According to BEEF-vdW, Pb2CdSnS4 (P4mm) (+0.5% biaxial strain in the (001) plane) has a volume of 26.2 Å³/atom.
At the rVV10 level, C20H14N2O8 (P-1, no. 2) shows a volume of 9.5 Å³/atom. In experiments on it, the volume is 9.84 Å³/atom (296 K, diffraction).
At the HSE06 hybrid DFT level, Ag3Ba2NiSi2 (P3m1, no. 156) (at 4 GPa) shows a volume of 22.6 Å³/atom.
According to DFT (PBEsol), As2Ba2MnO2Zn2 (I4/mmm, no. 139) (spins alternating (110) planes) has a volume of 18.6 Å³/atom.
According to r2SCAN meta-GGA, AlCuSSe (P-4, no. 81) has a volume of 19.9 Å³/atom.
According to r2SCAN meta-GGA, Ga2YZn4 (Cmmm, no. 65) (at 5 GPa) has a volume of 16.0 Å³/atom.
At the r2SCAN meta-GGA level, CuPtCo2O4 (P2/c) (at 4 GPa) shows a volume of 9.9 Å³/atom.
At the r2SCAN+D3(BJ) level, C18H8N4S2 (C2/m) (at 1 GPa) shows a volume of 9.9 Å³/atom.
At the r2SCAN+D3(BJ) level, Br8C6O4 (P-1, no. 2) (at 3 GPa) shows a volume of 18.2 Å³/atom.
At the rev-vdW-DF2 level, NbMo3Se7Te (P3m1) (-2% biaxial strain in the (0001) plane) shows a volume of 20.7 Å³/atom.
At the DFT-LDA level, CGeSi6Sn4 (P1, no. 1) (-1% biaxial strain in the (010) plane) shows a volume of 21.2 Å³/atom.
According to PET-OMat-S (machine-learned potential), B3CsS5 (P1, no. 1) has a volume of 24.7 Å³/atom.